{"formula": "Ge1 O8 Ti3", "sg": "P-4m2, tetragonal", "case": "lattice fixed to that of HfTi3O8", "xc": "DFT (PBE)", "static permittivity": 109.5}
{"formula": "zirconium(IV) oxide", "sg": "P42/nmc, tetragonal", "case": "uniaxial strain ∥ [100]: -1%", "xc": "DFT (PBEsol)", "static permittivity": 50.8, "experiment": "unstrained ZrO2 (tetragonal, P42/nmc): static permittivity = 26 (ceramic, 298 K, at 100 kHz)"}
{"formula": "dolomite-type MgB2SnO6", "xc": "DFT (PBE)", "static permittivity": 8.8}
{"formula": "ordered Ge0.5Si0.5O2", "sg": "I41md, tetragonal", "xc": "DFT (PBE)", "static permittivity": 14.4}
{"formula": "Ga2 In1 P3", "sg": "I-4m2, tetragonal", "case": "uniaxial strain ∥ [100]: -2.4%", "xc": "DFT (PBEsol)", "remark": "doubtful", "static permittivity": 13.2}
{"formula": "Cs2RbCl3", "sg": "I4/mmm", "xc": "DFT (PBE)", "static permittivity": 6.7}
{"formula": "Al1 H1 O2", "sg": "Cmc21, orthorhombic", "case": "+1.6% biaxial strain in (010), no Poisson relaxation", "xc": "PBE+D3(BJ)", "static permittivity": 8.0}
{"formula": "Bi1 K2 Mg2 Sb1", "sg": "P4mm, tetragonal", "xc": "DFT (PBE)", "remark": "doubtful", "static permittivity": 14.9}
{"formula": "cubic cadmium monosulfide", "sg": "F-43m, cubic", "case": "(111)-plane biaxial strain: +0.75%", "xc": "DFT (PBEsol)", "remark": "doubtful", "static permittivity": 10.1, "experiment": "unstrained CdS (P63mc): static permittivity = 9.02 (300 K, for shear acoustic mode)"}
{"formula": "alpha-lithium aluminium oxide", "sg": "R-3m, rhombohedral", "case": "(0001)-plane biaxial strain: -1%", "xc": "DFT (PBEsol)", "static permittivity": 10.7}
{"formula": "zincblende zinc monoselenide", "sg": "F-43m, cubic", "case": "(111)-plane biaxial strain: +2%", "xc": "DFT (PBE)", "remark": "doubtful", "static permittivity": 11.4, "experiment": "unstrained ZnSe (F-43m): static permittivity = 9.1 (clamped)"}
{"formula": "ordered Sc0.5Ga0.5N", "sg": "R-3m, rhombohedral", "xc": "DFT (PBEsol)", "static permittivity": 46.2}
{"formula": "B4 magnesium monoxide", "xc": "DFT (PBEsol)", "static permittivity": 6.0, "experiment": "MgO (Fm-3m): static permittivity = 9.8 (at 10 GHz)"}
{"formula": "wurtzite boron monophosphide", "sg": "P63mc, hexagonal", "case": "pressurized to 5 GPa", "xc": "r2SCAN meta-GGA", "static permittivity": 8.8, "experiment": "BP (F-43m) at ambient pressure: static permittivity = 11"}
{"formula": "sodium iodide", "sg": "Fm-3m, cubic", "xc": "DFT (PBE)", "static permittivity": 8.4, "experiment": "static permittivity = 7.26 (NaCl type, infrared reflectivity oscillator fit)"}
{"formula": "ordered Sr0.5Ca0.5Te", "sg": "R-3m, rhombohedral", "xc": "DFT-LDA", "static permittivity": 11.8}
{"formula": "Y2InN3", "sg": "P-3m1", "case": "at 5 GPa", "xc": "DFT (PBEsol)", "static permittivity": 38.7}
{"formula": "Ga6 N5 P1", "sg": "P31m, trigonal", "case": "(0001)-plane biaxial strain: +1.5%", "xc": "DFT (PBEsol)", "remark": "doubtful", "static permittivity": 12.5}
{"formula": "β-cristobalite SiO2", "sg": "I-42d", "case": "at 5 GPa", "xc": "DFT (PBE)", "static permittivity": 4.2, "experiment": "SiO2 (amorphous, fused silica) at ambient pressure: static permittivity = 3.78"}
{"formula": "wurtzite boron nitride", "xc": "DFT (PBE)", "static permittivity": 6.9, "experiment": "BN (phase not stated): static permittivity = 7.1 (298 K, from infrared measurement)"}
{"formula": "Cl1 Cs1 O3", "sg": "P21/m, monoclinic", "xc": "DFT (PBEsol)", "static permittivity": 5.0}
{"formula": "ordered LiCl0.5I0.5", "sg": "R-3m, rhombohedral", "xc": "DFT-LDA", "static permittivity": 15.4}
{"formula": "cubic BaZrO3", "sg": "Pm-3m", "case": "+1.6% uniaxial strain along [111]", "xc": "DFT-LDA", "remark": "doubtful", "static permittivity": 58.3, "experiment": "unstrained BaZrO3 (perovskite, Pm-3m): static permittivity = 40 (ceramic)"}
{"formula": "In1 N3 Sc2", "sg": "P-3m1, trigonal", "xc": "r2SCAN meta-GGA", "static permittivity": 41.5}
{"formula": "ordered Ga0.2Al0.8Sb", "sg": "R3m, rhombohedral", "xc": "r2SCAN+D3(BJ)", "remark": "doubtful", "static permittivity": 12.2}
{"formula": "Ga3 In1 S2 Se2", "sg": "P3m1, trigonal", "case": "pressurized to 1.5 GPa", "xc": "PBE+D3(BJ)", "remark": "doubtful", "static permittivity": 10.1}
{"formula": "layered hexagonal AlN", "sg": "P63/mmc", "xc": "r2SCAN meta-GGA", "static permittivity": 20.2, "experiment": "AlN (hexagonal, P63mc): static permittivity = 8.9 (at 1 MHz)"}
{"formula": "hexagonal lanthanum sesquioxide", "case": "+3% biaxial strain in (0001), no Poisson relaxation", "xc": "r2SCAN meta-GGA", "static permittivity": 39.7, "experiment": "unstrained La2O3 (P-3m1): static permittivity = 30 (approximate)"}
{"formula": "ordered Mg0.5Zn0.5O", "sg": "P3m1, trigonal", "case": "-4.5% biaxial strain in (0001), no Poisson relaxation", "xc": "DFT (PBEsol)", "static permittivity": 6.5}
{"formula": "rocksalt lithium bromide", "sg": "Fm-3m, cubic", "case": "+1.8% shear, axes [001] and [110]", "xc": "DFT (PBE)", "static permittivity": 17.7, "experiment": "unstrained LiBr (Fm-3m): static permittivity = 13.23 (290 K)"}
{"formula": "ordered Sn0.75Si0.25C", "sg": "P-43m, cubic", "case": "(001)-plane biaxial strain: -1.6%", "xc": "DFT-LDA", "static permittivity": 12.7}
{"formula": "Al2 B2 Ga1 N5", "sg": "R3m, rhombohedral", "case": "uniaxial ε_[0001] = -3.6%, ε_⊥ = 0", "xc": "DFT (PBE)", "static permittivity": 10.9}